Calculated properties

GeBi2Te4, neutral Te-on-Bi antisite in a sheet, under +1% of biaxial strain in its plane, 28-atom cell by PBEsol -> electron work function 4.4 eV
C11b MoSi2 (110) surface, 6.8 Å film by LDA -> electron work function 4.7 eV [experiment: MoSi2 (I4/mmm): work function 4.73 eV]
CoCrS2Br2 [Pmm2], freestanding sheet, 2 layers by rVV10 (remark: doubtful) -> electron work function 5.9 eV
3R-NbS2, freestanding sheet, 5 layers by optB88-vdW -> electron work function 6.4 eV
WMo (010) surface [Cmmm], 4.5 Å film by r²SCAN+rVV10 -> electron work function 4.6 eV
Ni2CuSn (001) surface [Cmcm], 6.5 Å film by PBE -> electron work function 4.6 eV
WIrO4 (010) surface [Cmmm], 6.7 Å film by PBEsol -> electron work function 5.6 eV
PbSiAsSb [R3m], freestanding sheet, 2 layers by rev-vdW-DF2 (remark: doubtful) -> electron work function 4.9 eV
PdSe2 [Pa-3], (010) surface, 6.3 Å film by LDA -> electron work function 5.2 eV [experiment: PdSe2 (puckered pentagonal layered, Pbca): work function 4.88 eV (film, 20 layers, Kelvin probe force microscopy)]
NaTl-type LiZn (111) surface [Fd-3m], 3.5 Å film by LDA -> electron work function 4.0 eV
BaCa [Pm-3m], (110) surface, 19.6 Å film by PBEsol+D3(BJ) -> electron work function 2.5 eV
NbRu2Al (110) surface [Fm-3m], 6.5 Å film by optB88-vdW -> electron work function 4.9 eV
Ni2MgSn (110) surface [Fm-3m], 12.9 Å film by PBEsol -> electron work function 4.2 eV
AuCu3-type YIn3 (111) surface, 5.3 Å film by LDA -> electron work function 3.8 eV
ThRhSi3 [I4mm], (100) surface, 6.4 Å film by r2SCAN -> electron work function 3.9 eV
Cu (311) surface, 4.3 Å film by r2SCAN -> electron work function 4.4 eV [experiment: work function 4.42 eV ((311) face)]
LaAu (010) surface [Cmcm], 11.4 Å film by PBEsol -> electron work function 2.8 eV
Li4RhH4 (001) surface [I4/m], 6.1 Å film by LDA -> electron work function 3.0 eV
GaAlO3 [R3m], freestanding sheet, 3 layers by PBEsol (remark: doubtful) -> electron work function 4.1 eV
Ni, (001)-cut slab, about 9 Å thick, with Fe for the outermost Ni by PBEsol -> electron work function 4.8 eV
RuFe, (110)-cut slab, about 8 Å thick, with Rh for the outermost Ru by PBE+rVV10L -> electron work function 4.9 eV
MoFeP (010) surface [Pnma], 5.5 Å film by optB88-vdW (remark: doubtful) -> electron work function 4.5 eV
TaNbAsP (010) surface [Imm2], 5.2 Å film by rev-vdW-DF2 -> electron work function 4.7 eV
Mg2Pb, (110) film, about 10 Å thick, with Cd for the outermost Pb by HSE03 (remark: doubtful: this k-mesh is coarse for a metal) -> electron work function 3.8 eV